DFT results

compound  space group  system  measured  functional  remark  result
ZrPb2GeO6  I4mm  N-on-O substitution (N_O) (site 3 of 3), x_N = 16.7%  -  DFT (LDA)  doubtful  net spin moment of the cell 0.148 μB; largest spin moment on one atom 0.068 μB
ordered Sn0.5Ge0.5  R-3m  -  -  PET-OMat-S (machine-learned potential)  -  energy of formation 0.0 eV per atom
Ni3Co3PdFe2  P31m  -  -  DFT-PBEsol  -  energy of formation 0.0 eV per atom
ZrSiTe  P4/nmm  neutral interstitial Te (Te_i), 24-atom simulation cell, with respect to the elemental phases  -  DFT-PBEsol  -  defect formation energy 4.3 eV
V4ON3  Pm-3m  -  -  DFT-PBEsol  -  density of states within about 0.4 eV of the Fermi level 0.823 states/eV per atom
FeSeS  Pmn21  (100) surface, 6.9 Å film  -  DFT-PBEsol  doubtful  mean distance to the nearest neighbour 2.154 Å; distance between the film's outermost nuclei 5.406 Å; shortest distance between two atoms 2.073 Å
ordered ZnS0.5Se0.5  P3m1  (11-20) surface, 3.9 Å thin film  -  PET-OMat-S (machine-learned potential)  -  surface energy 0.2 J/m²
orthorhombic GeS  Pnma  Ag-on-Ge substitution (Ag_Ge), x_Ag = 25%  -  r2SCAN+rVV10  -  calculated gap between filled and empty levels 0.000 eV
AlSc2GaN4  Pm  -  -  PET-OMat-S (machine-learned potential)  -  volume 13 Å³ per atom
CrTiC2  R-3m  (11-20) surface, 5.9 Å thin film  -  DFT-PBEsol  doubtful  surface energy 3.1 J/m²
Hg3SeTe2  I-4m2  (1 0 0) surface, 9.0 Å thin film  -  DFT-PBE  -  ionization potential 4.9 eV
Cd4SrBaP4  P-1  -  -  DFT (r2SCAN)  -  lattice constant a 4.393 Å; lattice constant b 7.604 Å; lattice constant c 8.652 Å
GeSb2SeTe3  R3m  2D sheet, 1 ML  -  rev-vdW-DF2  doubtful  electron affinity 5.0 eV
Ni2InSb  Pmn21  -  -  AM05  -  volume 16 Å³ per atom
Au  Im-3m  (1 1 0) surface, 4.6 Å thin film  Au (Fm-3m): mean surface energy = 1.41 J/m² (near melting point)  PW91  doubtful: it includes the strain energy of another functional's geometry  surface energy 0.7 J/m²
Al2CuCo  P4/mmm  (1 1 0) surface, 6.1 Å thin film  -  DFT-PBE  -  mean distance to the nearest neighbour 2.481 Å; distance between the film's outermost nuclei 4.224 Å; shortest distance between two atoms 2.401 Å
ordered GaTe0.5Se0.5  R3m  -  GaTe0.5Se0.5 (alloy, monoclinic, C2/m): band gap = 1.8 eV (nanostructure, photoluminescence)  PBE0@PBE  -  calculated smallest direct gap 1.308 eV
TeO2  -  (001) surface slab, thickness of about 9 Å, with substitution of the outermost Te by Se  -  HSE06@PBE  -  calculated band gap 3.8 eV
wurtzite CdSe  P63mc  (11-20) surface, 6.4 Å film  bulk CdSe (hexagonal, P63mc): band gap = 1.7 eV  PBEsol+D3(BJ)  -  calculated smallest direct gap 1.784 eV
Mn  Fm-3m  -  Mn (I-43m): density = 7.3 g/cm³ (300 K)  DFT-PBEsol  -  lattice constant a 3.460 Å; density 8.810 g/cm³; mean distance to the nearest neighbour 2.447 Å; mean distance from Mn to its 12 nearest neighbours 2.447 Å
ordered Ga0.125Al0.875  Cmmm  -  -  DFT-PBEsol  -  lattice constant a 8.195 Å; lattice constant b 11.27 Å; lattice constant c 2.820 Å
B3As2Sb  P3m1  neutral Sb-on-As antisite (Sb_As) (site 1 of 2), 24-atom simulation cell, with respect to the elemental phases  -  PET-OMat-S (machine-learned potential)  -  defect formation energy 0.9 eV
Pb6SSe3Te2  P3m1  In-on-Pb substitution (In_Pb) (site 6 of 6), sublattice concentration 1/18  -  AM05  doubtful: it includes the strain energy of another functional's geometry  substitution energy 0.6 eV
Ta2WMo2  Fmmm  -  -  DFT-PBEsol  -  energy of formation -0.1 eV per atom